MnCo2AuN (space group P4/mmm)
functional: optPBE-vdW
remark: without LO-TO splitting
ω_max(Γ): 559 cm⁻¹

AgPdLu2 (space group P4/mmm, no. 123)
functional: MACE-MPA-0 (machine-learned potential)
remark: without LO-TO splitting
ω_max(Γ): 93 cm⁻¹

Al2InB2As5 (space group R3m, no. 160)
functional: r2SCAN
average volume per atom: 20.2 A^3/atom

Al4Cu2AgIr (space group P3m1, no. 156)
functional: HISS+SOC
average volume per atom: 15.0 A^3/atom

Zr4Ta2C3 (space group P3m1, no. 156)
functional: PBEsol
density of electronic states g(E) within roughly 0.2 eV on either side of the Fermi level: 0.956 states/eV per atom

VKCl6 (space group F-43m, no. 216)
functional: HSE06
calculated bandgap energy: 1.98 eV

Ti2Ge3C5 (space group R3m, no. 160)
functional: PET-OMAD-S (machine-learned potential)
K0: 169 GPa

InCu4Mn (space group F-43m, no. 216), under uniaxial strain of +3% in the [110] direction
functional: SCAN+rVV10
calculated bandgap energy: 0.00 eV

InSn3O (space group Pm-3m, no. 221), (001) in-plane biaxial strain of +2%
functional: GAM
density of electronic states g(E) within roughly 0.2 eV on either side of the Fermi level: 0.399 states/eV per atom
strain energy per atom: 4.976 meV per atom
half-trace of the in-plane stress tensor (compression negative): 1.752 GPa

Te2SeSO8 (space group Cm)
functional: r2SCAN
remark: without LO-TO splitting
ω_max(Γ): 974 cm⁻¹

Nb (space group Im-3m, no. 229), under uniaxial strain of -0.75% in the [001] direction
functional: PET-MAD-S 1.6 (machine-learned potential)
strain energy per atom: 0.312 meV per atom
longitudinal stress in uniaxial tension (+) or compression (−): -0.653 GPa

Mo4WTa (space group Cmmm, no. 65), -3% (010) biaxial strain, out-of-plane dimension fixed
functional: HSE06
wavenumber of the lowest-lying optical phonon at the Brillouin zone centre (negative if imaginary): 152.6 cm⁻¹

Bi6Ca4O13 (space group Amm2, no. 38), P = 5 GPa
functional: HSE06
calculated bandgap energy: 2.89 eV
measured: Bi6Ca4O13 (Amm2) at ambient pressure: band gap 2.82 eV (powder, diffuse reflectance)

Ti2TaS5Se (space group P3m1, no. 156)
functional: r2SCAN+D3(BJ)
C33: 43.63 GPa
C44: 10.05 GPa
ν (Hill average): 0.257

PtMn3 (space group Pm-3m, no. 221)
functional: PBEsol+SOC
density of electronic states g(E) within roughly 0.2 eV on either side of the Fermi level: 1.228 states/eV per atom
maximum atom-resolved spin moment: 0.577 μ_B
largest orbital moment magnitude on any atom: 0.033 μ_B
measured: ordered moment 3 μB (for Mn, give or take 0.3, at 77 K, by neutron diffraction, on a powder)

GaInCuAuTe2Se2 (space group P1, no. 1)
functional: optB88-vdW
excess enthalpy over a mechanical mixture of I-4 AuCuInGaTe4 and I-4 AuCuInGaSe4: 7.825 meV per atom